First-principles data

hybrid DFT (HSE06) run on Co2 Ge1 Mn1 (#225) finished: theoretical E_g = 0.00 eV [experimental value: band gap = 0 eV (L21 Heusler, metallic, no gap)]
DFT (LDA) run on MoPt2-type WPt₂ (remark: doubtful: it includes the strain energy of another functional's geometry) finished: formation energy = -0.37 eV/atom
DFT (LDA) run on Al1 Ga1 S1 Se1, sheet, parallel-stacked bilayer, Se on top of S (remark: doubtful) finished: electron affinity (EA) = 3.64 eV
SOGGA run on TaTiSi4 (F222), 1 + 1 superlattice finished: atomic volume = 13.9 Å³/atom
DFT-PBEsol run on Ni1 P2 U1 (#129) finished: atomic volume = 15.3 Å³/atom
hybrid DFT (HSE06) run on Cd1 Mg1 Te2 (#123), (1+1) SL finished: theoretical E_g = 0.00 eV
DFT (LDA) run on Ga2 Ir1 Li2 Ni2 Ru1 (#115), (1+1) SL finished: average DOS within approximately ±0.4 eV of the Fermi level = 0.706 states/eV per atom
DFT-PBEsol run on M-fergusonite lutetium orthoniobate finished: atomic volume = 11.7 Å³/atom
PET-OMat-S (machine-learned potential) run on Ba3 Ca4 Si2 Sn2 Sr1 (#6), (1+1) SL finished: atomic volume = 35.1 Å³/atom
DFT (LDA) run on Y2PdAl (Amm2) finished: average DOS within approximately ±0.4 eV of the Fermi level = 0.983 states/eV per atom
hybrid DFT (HSE06) run on Al1 B1 Ga2 P3 Sb1 (#156), (2+2) SL finished: theoretical E_g = 0.00 eV
DFT (r2SCAN) run on Mg2 S1 Se1 (#26), (1+1) SL finished: conduction-band effective mass = 0.25 m_e